First-principles data

Within DFT (r2SCAN), Hf5TaRu6 (Immm) (remark: metallic, and in good metals electrons carry most of the heat) is found to have a Pugh ratio (K/G) of 2.11, a longitudinal sound velocity of 5.05 km s⁻¹, a shear wave velocity of 2.72 km s⁻¹, a mean acoustic wave velocity of 3.04 km s⁻¹, a Debye temperature (Θ$_D$) of 354 K and a minimum lattice contribution to the thermal conductivity of 0.90 W/m-K.

Within DFT (r2SCAN), Hf4Ru7Ge6 (Im-3m) (remark: metallic, and in good metals electrons carry most of the heat) is found to have a Pugh ratio (K/G) of 1.75, a longitudinal sound velocity of 5.65 km s⁻¹, a shear wave velocity of 3.21 km s⁻¹, a mean acoustic wave velocity of 3.57 km s⁻¹, a Debye temperature (Θ$_D$) of 425 K and a minimum lattice contribution to the thermal conductivity of 1.1 W/m-K.

HgZnS$_2$ (Pmc2$_1$) was studied in DFT (r2SCAN), where its Pugh ratio (K/G) equals 2.93, its longitudinal sound velocity equals 4.01 km s⁻¹, its shear wave velocity equals 1.94 km s⁻¹, its mean acoustic wave velocity equals 2.18 km s⁻¹, its Debye temperature (Θ$_D$) equals 230 K and its minimum lattice contribution to the thermal conductivity equals 0.55 W/m-K.

YAuZn$_2$ (Cmcm) was studied in DFT (r2SCAN) (remark: metallic, and in good metals electrons carry most of the heat), where its Pugh ratio (K/G) equals 3.00, its longitudinal sound velocity equals 3.88 km s⁻¹, its shear wave velocity equals 1.86 km s⁻¹, its mean acoustic wave velocity equals 2.10 km s⁻¹, its Debye temperature (Θ$_D$) equals 235 K and its minimum lattice contribution to the thermal conductivity equals 0.60 W/m-K.

ZrRh$_2$Si$_2$ (I4/mmm) was studied in DFT (r2SCAN) (remark: metallic, and in good metals electrons carry most of the heat), where its Pugh ratio (K/G) equals 1.96, its longitudinal sound velocity equals 6.65 km s⁻¹, its shear wave velocity equals 3.67 km s⁻¹, its mean acoustic wave velocity equals 4.09 km s⁻¹, its Debye temperature (Θ$_D$) equals 491 K and its minimum lattice contribution to the thermal conductivity equals 1.3 W/m-K.

Sc$_3$MgPt$_2$ (Pmc2$_1$) was studied in DFT (r2SCAN) (remark: metallic, and in good metals electrons carry most of the heat), where its Pugh ratio (K/G) equals 4.32, its longitudinal sound velocity equals 3.98 km s⁻¹, its shear wave velocity equals 1.67 km s⁻¹, its mean acoustic wave velocity equals 1.89 km s⁻¹, its Debye temperature (Θ$_D$) equals 208 K and its minimum lattice contribution to the thermal conductivity equals 0.55 W/m-K.

manganese aluminum germanide (Cm) was studied in DFT (r2SCAN) (remark: metallic, and in good metals electrons carry most of the heat), where its Pugh ratio (K/G) equals 1.22, its longitudinal sound velocity equals 5.35 km s⁻¹, its shear wave velocity equals 3.35 km s⁻¹, its mean acoustic wave velocity equals 3.69 km s⁻¹, its Debye temperature (Θ$_D$) equals 453 K and its minimum lattice contribution to the thermal conductivity equals 1.1 W/m-K.

Within DFT (r2SCAN), Ni$_2$IrZn (Pmm2) (remark: metallic, and in good metals electrons carry most of the heat) is found to have a Pugh ratio (K/G) of 2.88, a longitudinal sound velocity of 5.12 km s⁻¹, a shear wave velocity of 2.49 km s⁻¹, a mean acoustic wave velocity of 2.80 km s⁻¹, a Debye temperature (Θ$_D$) of 363 K and a minimum lattice contribution to the thermal conductivity of 1.1 W/m-K.

Within r²SCAN+rVV10, Rb2KAlP2 (Ibam) is found to have a Pugh ratio (K/G) of 1.61, a longitudinal sound velocity of 3.79 km s⁻¹, a shear wave velocity of 2.21 km s⁻¹, a mean acoustic wave velocity of 2.45 km s⁻¹, a Debye temperature (Θ$_D$) of 236 K and a minimum lattice contribution to the thermal conductivity of 0.48 W/m-K.

In$_3$Al$_{13}$S$_{21}$ (Cm) was studied in DFT (r2SCAN), where its Pugh ratio (K/G) equals 1.42, its longitudinal sound velocity equals 4.54 km s⁻¹, its shear wave velocity equals 2.73 km s⁻¹, its mean acoustic wave velocity equals 3.02 km s⁻¹, its Debye temperature (Θ$_D$) equals 315 K and its minimum lattice contribution to the thermal conductivity equals 0.68 W/m-K.

Within DFT (r2SCAN), CaRhPd (Imma) (remark: metallic, and in good metals electrons carry most of the heat) is found to have a Pugh ratio (K/G) of 2.37, a longitudinal sound velocity of 4.96 km s⁻¹, a shear wave velocity of 2.58 km s⁻¹, a mean acoustic wave velocity of 2.89 km s⁻¹, a Debye temperature (Θ$_D$) of 327 K and a minimum lattice contribution to the thermal conductivity of 0.82 W/m-K.

Ti3Cu2In2 (Cmmm) was studied in DFT (r2SCAN) (remark: metallic, and in good metals electrons carry most of the heat), where its Pugh ratio (K/G) equals 1.94, its longitudinal sound velocity equals 5.16 km s⁻¹, its shear wave velocity equals 2.86 km s⁻¹, its mean acoustic wave velocity equals 3.18 km s⁻¹, its Debye temperature (Θ$_D$) equals 370 K and its minimum lattice contribution to the thermal conductivity equals 0.92 W/m-K.

Ba$_2$Pd$_8$As (Amm2) was studied in DFT (r2SCAN) (remark: metallic, and in good metals electrons carry most of the heat), where its Pugh ratio (K/G) equals 2.93, its longitudinal sound velocity equals 4.03 km s⁻¹, its shear wave velocity equals 1.95 km s⁻¹, its mean acoustic wave velocity equals 2.19 km s⁻¹, its Debye temperature (Θ$_D$) equals 241 K and its minimum lattice contribution to the thermal conductivity equals 0.60 W/m-K.

Within DFT (r2SCAN), Pd5PtCu4 (P4/mmm) (remark: metallic, and in good metals electrons carry most of the heat) is found to have a Pugh ratio (K/G) of 3.71, a longitudinal sound velocity of 4.58 km s⁻¹, a shear wave velocity of 2.04 km s⁻¹, a mean acoustic wave velocity of 2.30 km s⁻¹, a Debye temperature (Θ$_D$) of 287 K and a minimum lattice contribution to the thermal conductivity of 0.84 W/m-K.

La$_2$Co$_3$CuGe$_4$ (P-4m2) was studied in DFT (r2SCAN) (remark: metallic, and in good metals electrons carry most of the heat), where its Pugh ratio (K/G) equals 1.60, its longitudinal sound velocity equals 5.01 km s⁻¹, its shear wave velocity equals 2.92 km s⁻¹, its mean acoustic wave velocity equals 3.24 km s⁻¹, its Debye temperature (Θ$_D$) equals 371 K and its minimum lattice contribution to the thermal conductivity equals 0.89 W/m-K.

MgIn2Bi2 (Cm) was studied in r²SCAN+rVV10 (remark: metallic, and in good metals electrons carry most of the heat), where its Pugh ratio (K/G) equals 4.22, its longitudinal sound velocity equals 2.32 km s⁻¹, its shear wave velocity equals 0.98 km s⁻¹, its mean acoustic wave velocity equals 1.11 km s⁻¹, its Debye temperature (Θ$_D$) equals 106 K and its minimum lattice contribution to the thermal conductivity equals 0.25 W/m-K.

Within DFT (r2SCAN), BaSrLaBiO$_6$ (Pc) is found to have a Pugh ratio (K/G) of 2.44, a longitudinal sound velocity of 4.96 km s⁻¹, a shear wave velocity of 2.55 km s⁻¹, a mean acoustic wave velocity of 2.86 km s⁻¹, a Debye temperature (Θ$_D$) of 335 K and a minimum lattice contribution to the thermal conductivity of 0.87 W/m-K.

Within r²SCAN+rVV10, Ag$_3$(CO$_3$)$_2$ (P-1) is found to have a Pugh ratio (K/G) of 3.39, a longitudinal sound velocity of 3.43 km s⁻¹, a shear wave velocity of 1.58 km s⁻¹, a mean acoustic wave velocity of 1.78 km s⁻¹, a Debye temperature (Θ$_D$) of 228 K and a minimum lattice contribution to the thermal conductivity of 0.68 W/m-K.

Ca$_2$Ge$_2$Bi (P4/mbm) was studied in r²SCAN+rVV10 (remark: metallic, and in good metals electrons carry most of the heat), where its Pugh ratio (K/G) equals 1.79, its longitudinal sound velocity equals 4.02 km s⁻¹, its shear wave velocity equals 2.28 km s⁻¹, its mean acoustic wave velocity equals 2.53 km s⁻¹, its Debye temperature (Θ$_D$) equals 256 K and its minimum lattice contribution to the thermal conductivity equals 0.55 W/m-K.

Within DFT (r2SCAN), copper pyrovanadate (Fdd2) is found to have a Pugh ratio (K/G) of 2.68, a longitudinal sound velocity of 5.49 km s⁻¹, a shear wave velocity of 2.74 km s⁻¹, a mean acoustic wave velocity of 3.08 km s⁻¹, a Debye temperature (Θ$_D$) of 392 K and a minimum lattice contribution to the thermal conductivity of 1.1 W/m-K.

Within DFT (r2SCAN), CaMg2TeO6 (R3) is found to have a Pugh ratio (K/G) of 1.88, a longitudinal sound velocity of 7.19 km s⁻¹, a shear wave velocity of 4.01 km s⁻¹, a mean acoustic wave velocity of 4.46 km s⁻¹, a Debye temperature (Θ$_D$) of 586 K and a minimum lattice contribution to the thermal conductivity of 1.6 W/m-K.

Within DFT (r2SCAN), Sr$_4$Cu$_2$Al$_3$ (C2/m) (remark: metallic, and in good metals electrons carry most of the heat) is found to have a Pugh ratio (K/G) of 1.83, a longitudinal sound velocity of 3.71 km s⁻¹, a shear wave velocity of 2.09 km s⁻¹, a mean acoustic wave velocity of 2.32 km s⁻¹, a Debye temperature (Θ$_D$) of 227 K and a minimum lattice contribution to the thermal conductivity of 0.47 W/m-K.

γ-silicon nitride (Fd-3m) was studied in DFT (r2SCAN), where its Pugh ratio (K/G) equals 1.17, its longitudinal sound velocity equals 13.0 km s⁻¹, its shear wave velocity equals 8.24 km s⁻¹, its mean acoustic wave velocity equals 9.06 km s⁻¹, its Debye temperature (Θ$_D$) equals 1336 K and its minimum lattice contribution to the thermal conductivity equals 4.0 W/m-K. Measurements on it find a longitudinal speed of sound of 12.55 km/s (cubic spinel (gamma), ceramic, Brillouin scattering) and a transverse speed of sound of 7.84 km/s (cubic spinel (gamma), ceramic, Brillouin scattering). Measurements on Si3N4 (phase not stated) find a Debye temperature of 1248 K.

Ti2CoIr (P4/mmm) was studied in DFT (r2SCAN) (remark: metallic, and in good metals electrons carry most of the heat), where its Pugh ratio (K/G) equals 2.02, its longitudinal sound velocity equals 5.76 km s⁻¹, its shear wave velocity equals 3.15 km s⁻¹, its mean acoustic wave velocity equals 3.51 km s⁻¹, its Debye temperature (Θ$_D$) equals 433 K and its minimum lattice contribution to the thermal conductivity equals 1.1 W/m-K.